Computed values

## RbZnBiF6 [P312]
r2SCAN results
V/N: 19.2 Å³/atom

## CsNCO [R3m]
HSE06 results
V/N: 27.6 Å³/atom

## NiAu2Zn [Pmmm]
r2SCAN results
V/N: 14.7 Å³/atom

## V5Au [Cmmm]
vdW-DF3-opt1 results
V/N: 13.6 Å³/atom

## SiC2N4 [Pn-3m], 1 GPa
PET-OMAD-S (machine-learned potential) results
V/N: 21.0 Å³/atom

## HfRhNiCu [Pmmm]
MS-PBEl results
V/N: 13.7 Å³/atom

## NbNi4Al5 [P4/mmm]
HSE06 results
V/N: 12.7 Å³/atom

## In3AlGaSb5 [Cm]
HSE06 results
V/N: 32.6 Å³/atom

## Cs3H2F [Immm]
HSE06 results
V/N: 30.8 Å³/atom

## Mg2AlGaAs2O2 [Pc]
optPBE-vdW results
V/N: 17.3 Å³/atom

## CrAu4 [C2/m]
HSEsol results
V/N: 16.7 Å³/atom

## wurtzite-derived Zn3MoN4, -2% isotropic strain within the (001) plane
PBEsol results
V/N: 11.7 Å³/atom
experimental value: unstrained Zn3MoN4 (Pmn21): volume = 12.33 Å³/atom (295 K, diffraction)

## IrGe [P2_13]
HISS results
V/N: 14.1 Å³/atom
experimental value: IrGe (Pnma): volume = 15.37 Å³/atom (diffraction)

## Zn4SeS2Te [Cm]
PET-MAD-S 1.6 (machine-learned potential) results
V/N: 22.5 Å³/atom

## TaTi3C4 [Cmmm]
LAK results
V/N: 10.6 Å³/atom

## ordered Ta0.5Nb0.5N [Pmm2]
PET-MAD-S 1.6 (machine-learned potential) results
V/N: 10.8 Å³/atom